{"compound": "CaRbH2F", "space_group": "#123", "system": "Sb_Ca, 1 in 6", "method": "HSE06", "remark": "doubtful: it includes the strain energy of another functional's geometry", "substitution energy [eV]": 4.88}
{"compound": "Ru2MoTi3(1 0 1) surface", "space_group": "#123", "system": "11.6 Å film", "method": "LDA", "remark": "doubtful: it includes the strain energy of another functional's geometry", "surface energy [J/m²]": 3.06}
{"compound": "HfSc3Mg2", "space_group": "#123", "method": "LDA", "volume [Å³ per atom]": 21.8}
{"compound": "Al3Co(0001) surface", "space_group": "#194", "system": "15.0 Å film", "method": "HSE06", "remark": "doubtful: it includes the strain energy of another functional's geometry", "surface energy [J/m²]": 1.80}
{"compound": "Zr2HfS2Te4", "space_group": "#8", "method": "HSE06+D3(BJ)", "remark": "doubtful: it includes the strain energy of another functional's geometry", "formation energy [eV per atom]": -1.26}
{"compound": "MoTa2(10-10) surface", "space_group": "#164", "system": "11.9 Å film", "method": "vdW-DF3-opt1", "remark": "doubtful: it includes the strain energy of another functional's geometry", "surface energy [J/m²]": 3.06}
{"compound": "Pd4Ag", "space_group": "R-3m", "method": "r2SCAN", "volume [Å³ per atom]": 15.3}
{"compound": "AuPdBa4", "space_group": "#15", "method": "SevenNet-l3i5 (machine-learned potential)", "volume [Å³ per atom]": 48.7}
{"compound": "IrWO6", "space_group": "#225", "system": "Nb_W, 1 in 4", "method": "LDA", "density of states within about 0.4 eV of the Fermi level [states/eV per atom]": 0.492}
{"compound": "AlGaCu2Te4", "space_group": "#42", "method": "HSE06", "volume [Å³ per atom]": 27.6}
{"compound": "Mn8Be6Si6O24SeS", "space_group": "#195", "method": "HISS", "remark": "not the ground state", "longitudinal speed of sound in a polycrystal [km/s]": 7.634, "transverse speed of sound in a polycrystal [km/s]": 3.882, "elastic Debye temperature [K]": 559.1}
{"compound": "rhombohedral Sb2Te3", "method": "r²SCAN+D3(BJ)", "lattice constant a [Å]": 4.282, "lattice constant c [Å]": 30.90, "expt.": "a = 4.265, c = 30.444 Å (powder X-ray diffraction)"}
{"compound": "Hg2Ba4As3P", "space_group": "#8", "method": "M06-SX", "remark": "doubtful: it includes the strain energy of another functional's geometry", "energy of mixing from Ba2HgAs2 and Ba2HgP2 in the Cmc21 structure [meV/atom]": -1.108}
{"compound": "cubic perovskite SnBaO3", "system": "Lu_Sn, 1 in 8", "method": "r2SCAN", "substitution energy [eV]": -3.24}
{"compound": "Na3K3AsP2H3", "space_group": "#146", "method": "PBEsol", "density [g/cm³]": 1.973, "mean distance to the nearest neighbour [Å]": 2.198, "lattice constant a [Å]": 8.651, "lattice constant c [Å]": 12.71, "mean distance from P to its nearest neighbour [Å]": 1.460, "mean distance from As to its nearest neighbour [Å]": 1.567}
{"compound": "HfLa4As5(1 0 0) surface", "space_group": "#79", "system": "18.8 Å film", "method": "HISS", "calculated band gap [eV]": 0.00}